DFT results

PBEsol+SOC run on CaNi4O8 (No. 166), uniaxially strained by -0.5% along [0001] finished: total magnetic moment per atom = 0.14 μ_B/atom
RPA@r2SCAN run on Ge2Ir (No. 191) finished: formation energy from the elements = 0.66 eV/atom
OFR2 run on AuNiPb2 (No. 164) finished: electronic density of states near the Fermi level (within about 0.2 eV) = 0.567 states/eV per atom, Fermi-surface average of vF = 6.756 10⁵ m/s
HSE06 hybrid DFT run on CNTa2Ti2 (No. 156) finished: volume = 13.0 A^3/atom
BLYP+U run on GeK2O4Zn (No. 82), lattice fixed to that of K2CdGeO4 (remark: doubtful: it relaxed to a cell whose proportions differ from the given one's by over 8%) finished: calculated smallest direct gap = 2.528 eV
PET-OMAD-S+D3(BJ) (machine-learned potential) run on CdHgSeTe3Zn2 (No. 8), (001)-plane biaxial strain: +2%, cell clamped out of plane (remark: without LO-TO splitting) finished: highest phonon wavenumber at q = 0 (without LO–TO splitting) = 185 cm-1
HSEsol run on VP (I41md) finished: volume = 12.5 A^3/atom [measured: VP (P63/mmc): volume 13.62 Å³/atom (diffraction)]
HSE06 hybrid DFT run on Ca2O6PbW (No. 12) finished: maximum zone-centre phonon frequency ω_max of the modelled cell = 810.8 cm-1